compound  space group  system  lab value  functional  volume per atom [Å³/atom]
orthorhombic BaSrMg3O5  Imm2, #44  -  -  DFT-PBEsol  13.5
CoSi2  I4/mcm  at 4.5 GPa  CoSi2 (Fm-3m) at ambient pressure: volume 12.87 Å³/atom (diffraction)  SCAN+rVV10  11.4
Al4P2AsSb  Amm2  -0.75% biaxial strain in the (001) plane  -  PET-OMat-S+D3(BJ) (machine-learned potential)  22.7
tetragonal Ba2HfS2Te2  I4/mmm, #139  -  -  SevenNet-l3i5 (machine-learned potential)  31.5
hexagonal SrPdCu4  P-6m2, #187  -  -  r²SCAN+SOC  16.2
Mo2Zn2C  P63/mmc  -  -  r²SCAN+rVV10+SOC  14.3
rhombohedral RbCrSe2  R3m, #160  -  -  HISS  24.7
MoSi2-type Ti2Pd  -  -0.75% uniaxial strain parallel to [100]  unstrained Ti2Pd (I4/mmm): volume 16.00 Å³/atom (diffraction)  PET-OMAD-S (machine-learned potential)  15.5